crystal & space group & method & mean atomic volume [Å3/atom] & experimental value \\
\hline
zinc-blende ZnTe & - & SCAN & 28.2 & volume 28.22 Å³/atom (diffraction) \\
alpha-tricadmium diarsenide & No. 142 & r²SCAN+D3 & 25.4 & volume 25.36 Å³/atom (100 K, diffraction) \\